Simulation summary

According to r²SCAN, monoclinic Co3CuNi4 (Cm) has a N(E) within ~0.2 eV of EF of 0.901 states/eV per atom, a spin polarization around the Fermi energy of -69.20 % and a maximum atom-resolved spin moment of 2.005 μ_B.
According to PBEsol+DMFT, ZrCo5NiGe6 (Cmm2) (-2% biaxial strain in the (010) plane) has a max. long-lived d moment (PM state) of 0.209 μ_B, a highest instantaneous on-site magnetic moment of the d electrons of 1.402 μ_B and a ratio of the quasiparticle effective mass to the band mass of 1.338.
According to r2SCAN-L, orthorhombic MnNiSeS (Pmm2) (uniaxial strain ∥ [010]: +2%, transverse dimensions constant) has a N(E) within ~0.2 eV of EF of 0.593 states/eV per atom and an avg. Fermi velocity vF of 2.859 10⁵ m/s.
According to HSE06, hexagonal LuZn2 (P6/mmm) has a theoretical energy band gap of 0.00 eV.
According to HSE06, hexagonal MoTaS4 (P-6m2) has a theoretical energy band gap of 0.00 eV.
According to rev-vdW-DF2, monoclinic NbMo2PtTe8 (P2/m) has an average distance from the Nb site to its 6 nearest neighbors of 2.787 Å.
At the rSCAN level, HfZrO2Se2 (Pmm2) (at 2 GPa) shows a volume per atom of 19.5 A^3/atom.
According to MACE-MPA-0 (machine-learned potential), rhombohedral Ba2PtAl (R3m) has a G_Hill of 7.71 GPa, a Young's modulus E in the Hill approximation of 20.10 GPa, a single-crystal elastic constant C11 of 39.71 GPa, a single-crystal elastic constant C12 of 19.11 GPa, a single-crystal elastic constant C13 of 5.69 GPa and a single-crystal elastic constant C33 of 23.17 GPa.
According to r²SCAN, monoclinic Ru3Al5 (C2/m) has an E_form of -0.62 eV atom⁻¹.
According to MS-PBEl, orthorhombic In2AgSb (Amm2) (remark: doubtful: it includes the strain energy of another functional's geometry) has an E_form of 0.04 eV atom⁻¹.
At the PBEsol level, tetragonal TaZrCo4Mo2 (P-4m2) shows a volume per atom of 13.4 A^3/atom.
At the HSE12s level, tetragonal TaPd6Zn (P4/mmm) (under 12 GPa) shows a volume per atom of 14.1 A^3/atom.
According to vdW-DF-C09, In6N4PAs (P3m1) (at 6 GPa) has a volume per atom of 18.2 A^3/atom.
According to r²SCAN, monoclinic CdHgZn6Te8 (Cm) (uniaxial strain ∥ [010]: +3%) has a unit cell dimension a of 29.84 Å, a b-axis length of 4.518 Å, a c-axis length of 7.495 Å, a D_calc of 5.860 g/cm3, a mean nearest-neighbor separation of 2.673 Å and a shortest Cd–X distance (X in the first shell) of 2.785 Å.
In the lab, unstrained C8H8N18O8 (P-1) shows a volume of 10.31 Å³/atom (85 K, diffraction). According to HSE06+D3, triclinic C8H8N18O8 (P-1) ((001) in-plane biaxial strain of -1%) has a volume per atom of 10.3 A^3/atom.
According to r²SCAN, Sc4PtNi2In (R-3m) has an incompressibility of 110 GPa.
In the lab, Ni2CuAl (alloy, Pm-3m) shows a formation enthalpy of -155.6 kJ/mol, or -0.4032 eV/atom (high-temperature direct reaction calorimetry). At the r²SCAN level, Ni2CuAl (P4/mmm) shows an E_form of -0.39 eV atom⁻¹.
At the rev-vdW-DF2 level, monoclinic VSn3S3Se5 (Pm) shows a spin polarization around the Fermi energy of 34.31 % and a maximum atom-resolved spin moment of 0.726 μ_B.
At the LDA level, hexagonal CeV2 (P6/mmm) shows a N(E) within ~0.2 eV of EF of 1.787 states/eV per atom and an avg. Fermi velocity vF of 2.371 10⁵ m/s.
At the PBEsol level, monoclinic Pb3ZnSSe3 (Cm) shows an E_form of -0.49 eV atom⁻¹.
According to r²SCAN, tetragonal CaIr2Sn7 (I4/mmm) has an incompressibility of 82 GPa.
According to HSE06, tetragonal HfCoGe2 (P4/nmm) (remark: without LO-TO splitting) has an ω_max(Γ) of 323 cm-1.
According to r2SCAN0, tetragonal InAl4PSb4 (I-4) has a theoretical lowest direct bandgap of 2.882 eV.
At the PET-OMAD-S (machine-learned potential) level, tetragonal Rb2CdSiTe4 (I-42m) shows a volume per atom of 33.9 A^3/atom.